formula & symmetry & system & expt. & theory & remark & result \\
\hline
TaBiPb2O6 & No. 123 & - & - & SCAN & doubtful: it includes the strain energy of another functional's geometry & formation energy -1.61 eV/atom \\
KAs4O6I & No. 191 & ε_biax = +1.5% in the (0001) plane, all other strains zero & - & DFT (PBEsol) & - & hole mass (harmonic mean over directions) 0.899 m_e; energy relative to the unstrained cell 4.641 meV/atom; mean in-plane stress, positive in tension 2.736 GPa \\
GaAuCl4 & No. 12 & - & - & hybrid DFT (HSE06) & - & calculated band gap 2.38 eV \\
BeLiP & No. 129 & - & - & hybrid DFT (HSE06) & - & calculated smallest direct gap 2.271 eV \\
B2 NiAl & Pm-3m & +1.5% biaxial strain in the (001) plane & - & MACE-MPA-0 (machine-learned potential) & - & lowest optical phonon at the zone centre (negative if imaginary) 265.3 cm⁻¹ \\
AuAg2Sn & Pmm2 & -0.8% biaxial strain in the (010) plane & - & SCAN & - & density of states within about 0.2 eV of the Fermi level 0.272 states/eV per atom \\
Sn2ZnHgO6 & No. 146 & ε_biax = +2.4% in the (0001) plane, all other strains zero & - & DFT (PBE) & - & mean distance to the nearest neighbour 2.119 Å; shortest distance from O to its first shell of neighbours 2.086 Å; longest distance from O to its first shell of neighbours 2.489 Å \\
CdMnTe2 & Cm & - & - & WC & - & largest spin moment on one atom 4.016 μB \\
CaBaTi2O6 & P4/mmm & - & - & rigid-ion Morse (force field) & - & volume 12.1 Å³/atom \\
IrFeSr3O6 & No. 167 & - & - & CHGNet 0.3.0 (machine-learned potential) & - & elastic constant C11 122.9 GPa; elastic constant C12 66.31 GPa; elastic constant C13 56.50 GPa; elastic constant C33 123.0 GPa; elastic constant C44 -5.23 GPa \\
rock-salt caesium fluoride & - & external pressure of 3 GPa & - & DFT (PBEsol) & - & hole mass (harmonic mean over directions) 1.544 m_e \\
Co2Ni2Mn & R-3m & - & - & PET-OMat-S (machine-learned potential) & - & formation energy 0.04 eV/atom \\
Al2SeS & No. 187 & - & - & PBE+D3(BJ) & without LO-TO splitting & highest zone-center phonon 483 cm-1 \\
AlInO3 & No. 146 & under biaxial strain of +2.25% in the (0001) plane & - & MACE-MPA-0 (machine-learned potential) & - & energy relative to the unstrained cell 14.72 meV/atom; mean in-plane stress, positive in tension 9.081 GPa \\
Sn8AuPd & No. 21 & under biaxial strain of +1.5% in the (001) plane & - & WC & - & density of states within about 0.2 eV of the Fermi level 0.443 states/eV per atom \\
ZnMnCl2Br2 & No. 12 & in the MnNiCl2Br2 lattice & - & rVV10 & - & mean distance to the nearest neighbour 2.554 Å; mean distance from the Zn site to its 6 nearest neighbours 2.553 Å \\
Re2CrO9 & No. 123 & - & - & DFT (PBE) & - & volume 12.9 Å³/atom \\
In2PAs & No. 31 & - & - & PET-OMat-S+D3(BJ) (machine-learned potential) & - & volume 27.0 Å³/atom \\
TaTi3Si4 & Pmmm & +1% biaxial strain in the (100) plane & - & PET-OMat-S (machine-learned potential) & - & energy relative to the unstrained cell 1.658 meV/atom; mean in-plane stress, positive in tension 1.754 GPa \\
tungsten(IV) telluride & - & two-dimensional (2D) nanosheet, biaxial in-plane strain ε = -1.5% & - & DFT (PBE) & doubtful & electron effective mass 0.49 m_e \\
LaYLu2O6 & R32 & - & - & DFT (PBEsol) & - & lattice constant a 5.833 Å; lattice constant c 14.13 Å; density 8.062 g/cm³; mean distance to the nearest neighbour 2.175 Å \\
Zn3S2Se & No. 156 & - & - & DFT (PBEsol) & - & hole mass (harmonic mean over directions) 0.315 m_e \\
tungstia & No. 63 & [001], [100] shear strain component = +3% & - & MACE-MPA-0 (machine-learned potential) & - & lowest optical phonon at the zone centre (negative if imaginary) -52.47 cm⁻¹ \\
MoW3S8 & No. 187 & under biaxial strain of -1.5% in the (0001) plane & - & PBE+D3(BJ) & - & volume 17.0 Å³/atom \\
trigonal Te & P3121 & - & volume = 34.00 Å³/atom (diffraction) & MACE-MPA-0+D3(BJ) (machine-learned potential) & doubtful: it relaxed to a cell whose proportions differ from the given one's by over 8% & volume 30.8 Å³/atom \\
HgCdS2 & No. 115 & - & - & MACE-MPA-0 (machine-learned potential) & - & volume 26.7 Å³/atom \\
HgZnBr4 & - & two-dimensional (2D) nanosheet, biaxial in-plane strain ε = +3.6% & - & HSE06@PBE & - & electron affinity 4.51 eV \\
SnSi2O6 & No. 5 & under biaxial strain of -1.2% in the (100) plane & - & SevenNet-l3i5 (machine-learned potential) & - & energy relative to the unstrained cell 0.782 meV/atom; mean in-plane stress, positive in tension -0.713 GPa \\
Ta2LiNaO6 & No. 155 & +4.5% [1-100] uniaxial strain & - & DFT (PBE) & doubtful & hole mass (harmonic mean over directions) 3.174 m_e \\
Mg3HgS2Se2 & No. 35 & - & - & AM05 & doubtful & hole mass (harmonic mean over directions) 0.462 m_e \\
aluminium antimonide & - & external pressure of 4.5 GPa & AlSb (F-43m) at ambient pressure: volume = 28.86 Å³/atom (diffraction) & PET-OMat-S (machine-learned potential) & - & volume 28.0 Å³/atom \\
La2O2Se & P-3m1 & -2% uniaxial strain along [0001] & - & TPSS & - & hole mass (harmonic mean over directions) 1.047 m_e \\